First-principles data

compound	symmetry	system	method	remark	result	observed
Sb4SeTe5	Cm, no. 8	-	DFT-PBE	-	lowest zone-center optical phonon frequency (negative if imaginary) 33.42 cm-1	-
orthorhombic ZnSb	Pbca	Sn substituting for Sb, 1 in 16	DFT-r2SCAN	-	lattice constant a 6.211 Å; lattice parameter b 7.755 Å; lattice parameter c 8.111 Å; ⟨d⟩ from the doped site to its 5 NNs 2.726 Å; change in average atomic volume -0.123 %	-
ScGa2Al3N6	C2/m	-	DFT-PBE	doubtful: it includes the strain energy of another functional's geometry	mixing enthalpy with respect to R-3m ScAlN2 and R-3m GaAlN2 1.675 meV per atom	-
PdSeS	P21/c, no. 14	-	DFT-HSE06	-	calculated largest gap near EF 0.707 eV; calculated energy gap between occupied and unoccupied states 0.707 eV	PdSeS (alloy, Pbca): band gap = 0.65 eV
HfGeTe4	Cmc21	-	DFT-PBEsol	-	E_form -0.47 eV atom⁻¹	-
Sc2Al5InO12	R3, no. 146	-	MACE-MPA-0 (machine-learned potential)	-	arithmetic mean of the Voigt and Reuss shear moduli 101.8 GPa; aggregate Young's modulus Y (VRH) 258.5 GPa; C11 370.6 GPa; C12 159.0 GPa; C13 95.56 GPa; C33 276.8 GPa	-
rhombohedral Sb	R-3m	(0001) surface, 3.7 Å film	PBE+SOC	-	calculated Eg^dir 0.787 eV	-
FeCoNi	I4mm, no. 107	(100) surface plane, d_slab = 5.0 Å	DFT-PBE	-	surface energy γ 2.33 J m-2	-